r2SCAN meta-GGA gives magnesium boron nitride [P4/mmm, #123] an atomic volume of 11 Å^3/atom. As measured, Mg3BN3 (P63/mmc) has a volume of 12.46 Å³/atom (diffraction).
DFT (PBEsol) predicts that PtCoO2 [R-3m] has an atomic volume of 10 Å^3/atom.
r2SCAN meta-GGA gives In7N2PAs4 [Imm2, #44] (external pressure of 3 GPa) an atomic volume of 23 Å^3/atom.
r2SCAN meta-GGA predicts that Ba2MnPtN [P4/mmm, #123] (external pressure of 4 GPa) has an atomic volume of 23 Å^3/atom.
r2SCAN meta-GGA gives AgNi8In3 [R3m, #160] (external pressure of 7.5 GPa) an atomic volume of 13 Å^3/atom.
EAM (force field) predicts that Cr3Si-type Mo3Al (+1% axial strain in the [111] direction) has an atomic volume of 17 Å^3/atom.
SevenNet-0 (machine-learned potential) predicts that CdNiC2O6 [R-3, #148] has an atomic volume of 11 Å^3/atom.
rev-vdW-DF2 gives GeSe [Pmma] an atomic volume of 29 Å^3/atom. As measured, GeSe (Pnma) has a volume of 22.57 Å³/atom (diffraction).
PET-OMAD-S (machine-learned potential) gives La3SnN2 [I4/mmm, #139] (external pressure of 1 GPa) an atomic volume of 24 Å^3/atom.
OFR2 predicts that CuAu-type PtNi has an atomic volume of 13 Å^3/atom.
PET-OMat-S (machine-learned potential) predicts that Nb3W5 [Im-3m] (-3.6% biaxial strain in the (001) plane) has an atomic volume of 16 Å^3/atom.
rev-vdW-DF2 predicts that IF5 [Cmc21] has an atomic volume of 17 Å^3/atom. When IF5 (C2/c) is measured, the volume is 15.91 Å³/atom (diffraction).
HSE06 hybrid DFT gives Au2Ga2S3Te [C2, #5] an atomic volume of 24 Å^3/atom.
DFT (PBEsol) predicts that SnCd5SeTe5 [Pm, #6] has an atomic volume of 30 Å^3/atom.
DFT (PBEsol) gives RbAgHgSe2 [I-4m2, #119] an atomic volume of 26 Å^3/atom.
HSE12s gives MoAl5 [P6322] an atomic volume of 15 Å^3/atom. In experiments on it, the volume is 15.43 Å³/atom (diffraction).
DFT (PBEsol) predicts that Hg2Ge2PAs3 [C2, #5] (under biaxial strain of +1% in the (001) plane) has an atomic volume of 25 Å^3/atom.
r2SCAN meta-GGA gives La4AsS7 [P-4m2] an atomic volume of 23 Å^3/atom.
DFT (PBEsol) predicts that Al2Ti2O7 [C2/m, #12] has an atomic volume of 11 Å^3/atom.
rMS-RPBEl gives HfTiP [P-62m] an atomic volume of 16 Å^3/atom.
DFT (PBEsol) predicts that K3In2Br5 [I4/mmm, #139] (under biaxial strain of -1.2% in the (100) plane) has an atomic volume of 34 Å^3/atom.
r2SCAN meta-GGA gives CuAl2-type iron digermanide (+2% axial strain in the [100] direction) an atomic volume of 15 Å^3/atom.
HSE06 hybrid DFT gives CdAlH5 [Immm, #71] an atomic volume of 11 Å^3/atom.
r2SCAN meta-GGA predicts that CdMnO3 [I4/mcm, #140] (remark: not the ground state) has an atomic volume of 10 Å^3/atom.